{"formula": "In5GaSe4S2", "sg": "Cm", "case": "two-dimensional (2D) nanosheet, 1 monolayer", "xc": "HSE06@PBE", "theoretical energy gap [eV]": 2.29}
{"formula": "rock-salt potassium fluoride (110) surface", "case": "film thickness 20.6 Å", "xc": "LDA", "theoretical energy gap [eV]": 4.88, "expt.": "bulk KF (Fm-3m): band gap = 11.0 eV"}
{"formula": "MgCdCl4", "sg": "C2/m", "xc": "PBE+D3(BJ)", "theoretical energy gap [eV]": 3.90}
{"formula": "manganese monotelluride (MnTe)", "sg": "P63/mmc", "case": "(11-20)-oriented surface, film thickness 4.2 Å", "xc": "PBE", "remark": "not the ground state", "theoretical energy gap [eV]": 0.00, "expt.": "bulk MnTe (NiAs type, P63/mmc): band gap = 1.27 eV"}
{"formula": "diamond cubic elemental silicon", "sg": "Fd-3m", "xc": "GW (G₀W₀@PBE)", "theoretical energy gap [eV]": 1.04, "expt.": "band gap = 1.1 eV (diamond structure, 0 K)"}
{"formula": "ordered Si0.5Ge0.5C", "sg": "Cm", "xc": "LDA", "theoretical energy gap [eV]": 2.27}
{"formula": "ordered Ta0.5Nb0.5C (11-20) surface", "sg": "P-6m2", "case": "film thickness 7.6 Å", "xc": "r²SCAN", "theoretical energy gap [eV]": 0.00}
{"formula": "Ru2CSi (100) surface", "sg": "P21", "case": "film thickness 4.4 Å", "xc": "PBEsol", "theoretical energy gap [eV]": 0.00}
{"formula": "HfSnMoS6", "case": "sheet", "xc": "HSE06@PBE", "theoretical energy gap [eV]": 0.46}
{"formula": "NaGaTe2", "sg": "I4/mcm", "xc": "PBEsol", "remark": "doubtful: the gap is so narrow that the bands may be crossed or inverted", "theoretical energy gap [eV]": 0.07}
{"formula": "ordered Cs0.5Rb0.5Cl0.5Br0.5", "sg": "P4mm", "xc": "PBEsol", "theoretical energy gap [eV]": 4.43}
{"formula": "IrNiSi2 (100) surface", "sg": "Pmn21", "case": "film thickness 7.0 Å", "xc": "r²SCAN", "theoretical energy gap [eV]": 0.00}
{"formula": "In2B2N2AsP", "sg": "Pm", "xc": "PBEsol", "theoretical energy gap [eV]": 0.00}
{"formula": "WMo2S6", "sg": "Cm", "case": "two-dimensional (2D) nanosheet, 1 monolayer", "xc": "HSE06@PBE", "theoretical energy gap [eV]": 2.24}
{"formula": "NbTiO4 (100) surface", "sg": "I-4m2", "case": "film thickness 3.9 Å", "xc": "PBEsol", "theoretical energy gap [eV]": 0.00}
{"formula": "Li2O", "sg": "Fm-3m", "case": "(111) surface, 10.7 Å film", "xc": "PBEsol", "theoretical energy gap [eV]": 2.98, "expt.": "bulk Li2O (Fm-3m): band gap = 8.0 eV (single crystal)"}
{"formula": "PtIrGeSi", "sg": "Pmn21", "xc": "PBEsol", "theoretical energy gap [eV]": 0.00}
{"formula": "beta-plumbous fluoride (111) surface", "case": "film thickness 17.0 Å", "xc": "HSE06@PBE", "theoretical energy gap [eV]": 5.53, "expt.": "bulk PbF2 (cubic, Fm-3m): band gap = 5.0 eV"}
{"formula": "sphalerite (zinc monosulfide)", "xc": "HSE06", "theoretical energy gap [eV]": 3.19, "expt.": "band gap = 3.7 eV (zinc blende)"}
{"formula": "strontium monosulfide (SrS)", "case": "(001)-oriented film, ca. 12 Å thick", "xc": "PBE0@PBE", "theoretical energy gap [eV]": 4.34}
{"formula": "AgReO4", "sg": "I41/a", "case": "(001) surface, 5.8 Å film", "xc": "HSEsol", "theoretical energy gap [eV]": 3.94}
{"formula": "β-trisilicon tetranitride (0001) surface", "sg": "P63/m", "case": "film thickness 7.3 Å", "xc": "HSE06", "theoretical energy gap [eV]": 3.26, "expt.": "bulk Si3N4 (amorphous): band gap = 5.0 eV (stoichiometric)"}
{"formula": "Ge2NBr", "sg": "Pmn21", "case": "two-dimensional (2D) nanosheet, 2L", "xc": "PBE0@PBE", "theoretical energy gap [eV]": 2.12}
{"formula": "rutile tin(IV) oxide (110) surface", "sg": "P42/mnm", "case": "film thickness 6.8 Å", "xc": "HSE06@PBE", "theoretical energy gap [eV]": 2.64, "expt.": "bulk SnO2 (rutile, P42/mnm): band gap = 3.8 eV (powder, UV-vis-NIR diffuse reflectance)"}
{"formula": "Ni3Sn3Bi", "sg": "Cm", "case": "(010) surface, 8.2 Å film", "xc": "r²SCAN", "theoretical energy gap [eV]": 0.00}
{"formula": "wurtzite carborundum", "xc": "SCAN", "theoretical energy gap [eV]": 2.66, "expt.": "band gap = 3.2 eV (2H)"}
{"formula": "AlBN2 (11-20) surface", "sg": "R3m", "case": "film thickness 4.3 Å", "xc": "rSCAN", "theoretical energy gap [eV]": 1.58}
{"formula": "ordered Sn0.5Ge0.5Te (010) surface", "sg": "Cm", "case": "film thickness 4.3 Å", "xc": "PBEsol", "theoretical energy gap [eV]": 0.55}
{"formula": "CeS", "sg": "Fm-3m", "case": "(110) surface, 22.1 Å film", "xc": "PBE", "theoretical energy gap [eV]": 0.00, "expt.": "bulk CeS (cubic, Fm-3m): band gap = 0 eV (metallic, no gap)"}
{"formula": "gold sesquioxide (Au2O3)", "sg": "Fdd2", "case": "(010)-oriented surface, film thickness 12.8 Å", "xc": "LDA", "theoretical energy gap [eV]": 0.25}
{"formula": "w-aluminium nitride (10-10) surface", "case": "film thickness 8.1 Å", "xc": "HSE06@PBE", "theoretical energy gap [eV]": 3.77, "expt.": "bulk AlN (adamantine, P63mc): band gap = 6.2 eV (300 K)"}
{"formula": "ordered In0.5Ga0.5N (11-20) surface", "sg": "R3m", "case": "film thickness 6.8 Å", "xc": "PBE", "theoretical energy gap [eV]": 0.81, "expt.": "In0.5Ga0.5N (alloy, wurtzite, P63mc): band gap = 1.75 eV (film, 295 K, optical absorption)"}